Simulation summary

| Formula | Space group | System | Functional | Remark | Result | lab value |
|---|---|---|---|---|---|---|
| Ge3N4 | P31c | - | MACE-MPA-0 (machine-learned potential) | - | elastic constant C44 73.43 GPa | - |
| copper thallium selenide (CuTl₅Se₈) | #111 | - | DFT-LDA | doubtful | elastic constant C44 20.59 GPa; Poisson's ratio (Hill average) 0.311; longitudinal speed of sound in a polycrystal 2.599 km/s; transverse speed of sound in a polycrystal 1.360 km/s; elastic Debye temperature 149.9 K | - |
| Ag | Fm-3m | - | rSCAN | - | elastic constant C44 47.14 GPa; Poisson's ratio (Hill average) 0.367; longitudinal speed of sound in a polycrystal 3.761 km/s; transverse speed of sound in a polycrystal 1.724 km/s; elastic Debye temperature 223.8 K | C44 46.1 GPa, Poisson's ratio 0.37 (fcc, 298 K), longitudinal speed of sound 3.686 km/s (298 K), transverse speed of sound 1.66 km/s (polycrystal), Debye temperature 226 K (fcc, calorimetric, low-temperature limit) |
| cubic TiC | - | - | DFT (PBEsol) | - | elastic constant C44 175.1 GPa; Poisson's ratio (Hill average) 0.212; longitudinal speed of sound in a polycrystal 10.20 km/s; transverse speed of sound in a polycrystal 6.167 km/s; elastic Debye temperature 945.5 K | C44 180.9 GPa (single crystal, 298 K), Poisson's ratio 0.19 (ceramic, 298 K, hot-pressed, pulse echo overlap), longitudinal speed of sound 10.03 km/s (298 K), transverse speed of sound 6.1 km/s (ceramic, 96% dense, pulse-echo ultrasonic), Debye temperature 935 K (300 K) |
| BiAsCr2O6 | R3 | - | PET-OMat-S (machine-learned potential) | - | elastic constant C44 64.78 GPa | - |
| cadmium sulfide (CdS) | #186 | on the lattice of CdSe | SevenNet-l3i5 (machine-learned potential) | - | elastic constant C44 16.44 GPa; Poisson's ratio (Hill average) 0.236; longitudinal speed of sound in a polycrystal 3.598 km/s; transverse speed of sound in a polycrystal 2.115 km/s; elastic Debye temperature 224.7 K | unstrained CdS (P63mc): Poisson's ratio 0.364 (isotropic average of measured elastic constants), longitudinal speed of sound 4.47 km/s, transverse speed of sound 1.8 km/s (300 K); unstrained CdS (hexagonal, P63mc): Debye temperature 215 K; unstrained CdS (wurtzite, P63mc): C44 15.04 GPa |
| ZrTa₅CN₅ | #156 | - | PET-MAD-S 1.6 (machine-learned potential) | - | elastic constant C44 170.8 GPa; Poisson's ratio (Hill average) 0.219; longitudinal speed of sound in a polycrystal 6.026 km/s; transverse speed of sound in a polycrystal 3.616 km/s; elastic Debye temperature 536.6 K | - |
| fcc Ir | #225 | - | DFT-LDA | - | elastic constant C44 294.2 GPa; Poisson's ratio (Hill average) 0.251; longitudinal speed of sound in a polycrystal 5.574 km/s; transverse speed of sound in a polycrystal 3.216 km/s; elastic Debye temperature 443.6 K | C44 256 GPa (single crystal, 300 K), Poisson's ratio 0.262 (A1 (fcc)), longitudinal speed of sound 5380 m/s (fcc, 293 K), transverse speed of sound 3050 m/s, or 3.05 km/s (fcc), Debye temperature 425 K (A1) |
| GaAs | P63mc | on the lattice of InAs | PET-OMAD-S (machine-learned potential) | - | elastic constant C44 25.86 GPa; Poisson's ratio (Hill average) 0.028; longitudinal speed of sound in a polycrystal 3.669 km/s; transverse speed of sound in a polycrystal 2.557 km/s; elastic Debye temperature 271.5 K | unstrained GaAs (F-43m): Poisson's ratio 0.24, longitudinal speed of sound 5.2 km/s (293 K), transverse speed of sound 3.35 km/s (300 K); unstrained GaAs (cubic, F-43m): Debye temperature 344 K |
| InGa2N3 | I-4m2 | - | PET-OMat-S (machine-learned potential) | - | elastic constant C44 114.0 GPa; Poisson's ratio (Hill average) 0.260; Vickers hardness (empirical estimate) 12.65 GPa; longitudinal speed of sound in a polycrystal 6.427 km/s; transverse speed of sound in a polycrystal 3.659 km/s; elastic Debye temperature 513.6 K | - |
| Al₈P₃NAs₄ | #160 | - | MACE-MPA-0 (machine-learned potential) | - | elastic constant C44 31.90 GPa; Poisson's ratio (Hill average) 0.327; Vickers hardness (empirical estimate) 5.149 GPa; longitudinal speed of sound in a polycrystal 6.466 km/s; transverse speed of sound in a polycrystal 3.276 km/s; elastic Debye temperature 400.6 K | - |
| FeZn3Ni3Ge | P4mm | - | MACE-MPA-0 (machine-learned potential) | - | elastic constant C44 52.06 GPa | - |
| Hf₃Co₃GeSi₂ | #174 | - | MACE-MPA-0 (machine-learned potential) | - | elastic constant C44 135.8 GPa; Poisson's ratio (Hill average) 0.288; longitudinal speed of sound in a polycrystal 5.444 km/s; transverse speed of sound in a polycrystal 2.969 km/s; elastic Debye temperature 401.7 K | - |
| B₂Al₃As₃Sb₂ | #160 | - | MACE-MPA-0 (machine-learned potential) | - | elastic constant C44 28.61 GPa | - |
| scandium lithium fluoride (ScLiF₄) | #166 | - | PET-MAD-S 1.6+D3(BJ) (machine-learned potential) | - | elastic constant C44 43.20 GPa; Poisson's ratio (Hill average) 0.295; longitudinal speed of sound in a polycrystal 5.973 km/s; transverse speed of sound in a polycrystal 3.219 km/s; elastic Debye temperature 483.6 K | - |
| δ-TiN | - | - | WC | - | elastic constant C44 170.5 GPa | C44 163 GPa (cubic) |
| tungsten selenide (WSe₃) | #129 | - | PET-MAD-S 1.6 (machine-learned potential) | - | elastic constant C44 6.55 GPa; Poisson's ratio (Hill average) 0.295; longitudinal speed of sound in a polycrystal 2.985 km/s; transverse speed of sound in a polycrystal 1.610 km/s; elastic Debye temperature 168.0 K | - |
| InTe | P63/mmc | on the lattice of InSe | PBE+D3(BJ) | doubtful | elastic constant C44 14.94 GPa; Poisson's ratio (Hill average) 0.354 | - |
| RhHgPb4 | I422 | - | PET-OMAD-S (machine-learned potential) | - | elastic constant C44 11.02 GPa; Poisson's ratio (Hill average) 0.392; longitudinal speed of sound in a polycrystal 2.614 km/s; transverse speed of sound in a polycrystal 1.103 km/s; elastic Debye temperature 127.8 K | - |
| wurtzite BeSe | P63mc | - | GFN1-xTB (tight binding) | - | elastic constant C44 58.87 GPa | - |
| niobium sulfide (Nb₂S₅) | #139 | - | SevenNet-0 (machine-learned potential) | - | elastic constant C44 8.72 GPa; Poisson's ratio (Hill average) 0.364; longitudinal speed of sound in a polycrystal 6.304 km/s; transverse speed of sound in a polycrystal 2.916 km/s; elastic Debye temperature 300.4 K | - |
| AgBiSbI | #160 | - | MACE-MPA-0+D3(BJ) (machine-learned potential) | - | elastic constant C44 4.34 GPa; Poisson's ratio (Hill average) 0.393 | - |
| NaVSeS | #187 | - | PET-OMAD-S+D3(BJ) (machine-learned potential) | - | elastic constant C44 50.36 GPa; Poisson's ratio (Hill average) 0.229; longitudinal speed of sound in a polycrystal 5.655 km/s; transverse speed of sound in a polycrystal 3.353 km/s; elastic Debye temperature 435.3 K | - |
| ordered AlP₀.₇₅As₀.₂₅ | #160 | - | PET-MAD-S 1.6 (machine-learned potential) | - | elastic constant C44 40.08 GPa; Poisson's ratio (Hill average) 0.252; Vickers hardness (empirical estimate) 6.837 GPa; longitudinal speed of sound in a polycrystal 7.099 km/s; transverse speed of sound in a polycrystal 4.085 km/s; elastic Debye temperature 488.8 K | - |
| barium strontium ruthenium oxide (BaSrRu₂O₆) | #123 | - | SevenNet-l3i5 (machine-learned potential) | - | elastic constant C44 63.04 GPa; Poisson's ratio (Hill average) 0.329; longitudinal speed of sound in a polycrystal 6.048 km/s; transverse speed of sound in a polycrystal 3.051 km/s; elastic Debye temperature 432.8 K | - |
| yttrium gallium nitride (Y₂GaN₃) | #139 | - | PET-OMat-S (machine-learned potential) | - | elastic constant C44 101.6 GPa; Poisson's ratio (Hill average) 0.223; longitudinal speed of sound in a polycrystal 6.795 km/s; transverse speed of sound in a polycrystal 4.058 km/s; elastic Debye temperature 561.0 K | - |
| bismuth scandium indium nitride (BiSc₂InN₄) | #123 | - | SevenNet-0 (machine-learned potential) | - | elastic constant C44 66.12 GPa | - |
| zinc tin nitride (ZnSnN₂) | #156 | - | CHGNet 0.3.0 (machine-learned potential) | - | elastic constant C44 19.01 GPa; Poisson's ratio (Hill average) 0.370; longitudinal speed of sound in a polycrystal 4.655 km/s; transverse speed of sound in a polycrystal 2.112 km/s; elastic Debye temperature 293.6 K | - |
| AgCuAl₃ intermetallic | #160 | - | EAM (force field) | - | elastic constant C44 31.06 GPa; Poisson's ratio (Hill average) 0.351; longitudinal speed of sound in a polycrystal 5.253 km/s; transverse speed of sound in a polycrystal 2.516 km/s; elastic Debye temperature 335.4 K | - |
| NaCdP | P63mc | - | PET-MAD-S 1.6 (machine-learned potential) | - | elastic constant C44 6.75 GPa; Poisson's ratio (Hill average) 0.276; longitudinal speed of sound in a polycrystal 3.853 km/s; transverse speed of sound in a polycrystal 2.144 km/s; elastic Debye temperature 242.3 K | - |
| Sr₂PVO₆ | #123 | - | MACE-MPA-0 (machine-learned potential) | - | elastic constant C44 87.90 GPa; Poisson's ratio (Hill average) 0.251; longitudinal speed of sound in a polycrystal 6.993 km/s; transverse speed of sound in a polycrystal 4.034 km/s; elastic Debye temperature 590.8 K | - |
| ordered CuGa₁.₅Al₁.₅ | #115 | - | PET-MAD-S 1.6 (machine-learned potential) | - | elastic constant C44 10.56 GPa; Poisson's ratio (Hill average) 0.394; longitudinal speed of sound in a polycrystal 4.438 km/s; transverse speed of sound in a polycrystal 1.854 km/s; elastic Debye temperature 254.5 K | - |